Calculated properties

According to GGA-PBEsol, Y₂Ti₂Rh₃ in No. 166 has a formation energy of -0.68 eV per atom.
At the SevenNet-l3i5 (machine-learned potential) level, UPdPt4 in F-43m shows a formation energy of -0.57 eV per atom.
According to r²SCAN, ordered Mg₀.₈Zn₀.₂Se₀.₂Te₀.₈ in No. 160 has a formation energy of -1.02 eV per atom.
When PtSb (P63/mmc) is measured, the formation enthalpy is -105 kJ/mol (298.15 K, direct synthesis calorimetry). According to HSE, NiAs-type PtSb has a formation energy of -0.54 eV per atom.
At the PET-OMat-S (machine-learned potential) level, CrGeAl₂ in No. 139 shows a formation energy of 0.00 eV per atom.
According to r²SCAN, RbPbIBr₂ in No. 36 has a formation energy of -1.49 eV per atom.
According to LDA, half-Heusler TiCoSb in F-43m has a formation energy of -0.79 eV per atom.
According to MACE-MPA-0 (machine-learned potential), Hf₅Sb₄ in No. 193 has a formation energy of -0.43 eV per atom.
According to PET-OMat-S (machine-learned potential), ordered PbSe₀.₈Te₀.₂ in No. 156 has a formation energy of -0.45 eV per atom.
According to rev-vdW-DF2, Ni4InSn2Sb in I4/mmm (remark: doubtful: it includes the strain energy of another functional's geometry) has a formation energy of 0.06 eV per atom.
At the HSE level, GaAlNSb in No. 8 (Cm order with 50% unlike pairs) (remark: doubtful: it includes the strain energy of another functional's geometry) shows a formation energy of -0.26 eV per atom.
According to PET-OMat-S (machine-learned potential), CSe₂ (carbon diselenide) in No. 205 (remark: doubtful: it includes the strain energy of another functional's geometry) has a formation energy of 0.66 eV per atom.